Computed values

Q: What does GGA-PBEsol give for a nanosheet of alpha-GeSe (thickness of 3 layers)?
A: The VBM depth below vacuum is 4.6 eV.
As measured, GeSe (orthorhombic (GeS-type, Pnma)) has an ionisation energy of 5.47 eV (photoemission).